How well do first-principles methods describe Sc2Co3Si (P63/mmc)?

Lattice constant a: calculated: GGA-PBEsol 4.951 Å; r²SCAN 4.983 Å; GGA-PBE 5.018 Å | measured: 4.945 Å
Volume: calculated: r²SCAN+rVV10 13.71 Å³/atom; r²SCAN 13.84 Å³/atom; HSE 13.21 Å³/atom; GGA-PBEsol 13.07 Å³/atom; PET-OMat-S (machine-learned potential) 13.62 Å³/atom; MACE-MPA-0 (machine-learned potential) 13.53 Å³/atom; HSE12s 13.21 Å³/atom; GGA-PBE 13.59 Å³/atom; SOGGA 13.01 Å³/atom | measured: 13.96 Å³/atom (diffraction)
Lattice constant c: calculated: r²SCAN 7.412 Å; GGA-PBEsol 7.391 Å; GGA-PBE 7.48 Å | measured: 7.91 Å (diffraction)